{"formula": "Cd4SSe2Te", "sg": "Amm2", "xc": "MACE-MPA-0 (machine-learned potential)", "volume [Å³ per atom]": 30.8}
{"formula": "ZrTi2N3", "sg": "P-62c, #190", "xc": "MS0", "volume [Å³ per atom]": 11.7}
{"formula": "Zr4Cu3AuAlGa3", "sg": "R3m", "xc": "r²SCAN+SOC", "volume [Å³ per atom]": 18.4}
{"formula": "Zr4Ir4FeCoNi2Al4", "sg": "I-42m", "xc": "PET-OMat-S (machine-learned potential)", "volume [Å³ per atom]": 15.2}
{"formula": "Ag2Cu4BiAsSe8", "sg": "Amm2, #38", "xc": "PET-OMat-S (machine-learned potential)", "volume [Å³ per atom]": 24.6}
{"formula": "Heusler HfPd2Sn", "sg": "Fm-3m, #225", "xc": "r²SCAN+rVV10", "volume [Å³ per atom]": 17.4}
{"formula": "ordered Hf0.2Zr0.8Se2", "sg": "C2/m, #12", "xc": "PET-OMat-S+D3(BJ) (machine-learned potential)", "volume [Å³ per atom]": 24.4}
{"formula": "ordered NbMo0.5W0.5Se4", "sg": "Pmm2, #25", "xc": "BEEF-vdW", "volume [Å³ per atom]": 22.7}
{"formula": "MoWO6", "sg": "P1", "xc": "PBEsol", "volume [Å³ per atom]": 13.9}
{"formula": "KLiCdO2", "sg": "C2/m, #12", "xc": "HSE06", "volume [Å³ per atom]": 15.4}
{"formula": "Cr3Pt2Au3", "sg": "Cmmm, #65", "xc": "HSE06", "remark": "not the ground state", "volume [Å³ per atom]": 16.3}
{"formula": "InGa4AlAs5N", "sg": "P3, #143", "xc": "PBEsol", "volume [Å³ per atom]": 21.0}
{"formula": "Ga3N2P", "sg": "Cmc2_1, #36", "xc": "PBEsol", "volume [Å³ per atom]": 13.8}
{"formula": "Rh4Cu2Ag3", "sg": "Immm, #71", "xc": "PBEsol", "volume [Å³ per atom]": 14.1}
{"formula": "BeSe", "sg": "P-3m1, #164", "xc": "HSE06+D3", "volume [Å³ per atom]": 18.4}
{"formula": "Mg2Pd3As2", "sg": "C2/m", "xc": "r²SCAN", "volume [Å³ per atom]": 16.9}
{"formula": "zircon-type ScVO4", "sg": "I4_1/amd, #141", "xc": "PBEsol", "volume [Å³ per atom]": 11.6, "observed": "volume = 11.72 Å³/atom (diffraction)"}
{"formula": "YNiIn2", "sg": "Cmcm, #63", "xc": "r²SCAN", "volume [Å³ per atom]": 20.6, "observed": "volume = 20.52 Å³/atom (diffraction)"}
{"formula": "Au8In", "sg": "I4/mmm, #139", "xc": "r²SCAN", "volume [Å³ per atom]": 17.9}
{"formula": "SrMgPdGe2", "sg": "I-4m2, #119", "xc": "MACE-MPA-0 (machine-learned potential)", "volume [Å³ per atom]": 21.3}
{"formula": "Ta4Cr3", "sg": "P6/mmm, #191", "xc": "r²SCAN", "volume [Å³ per atom]": 15.3}
{"formula": "Nb2W4PtAl", "sg": "Pm, #6", "xc": "r²SCAN", "volume [Å³ per atom]": 16.1}
{"formula": "ordered Cs0.25K0.75AcCl4", "sg": "R-3m, #166", "xc": "HSE06", "volume [Å³ per atom]": 32.5}
{"formula": "RbIO3", "sg": "Pmn2_1, #31", "xc": "HSE06", "volume [Å³ per atom]": 19.2, "observed": "RbIO3 (Pm-3m): volume = 18.47 Å³/atom (diffraction)"}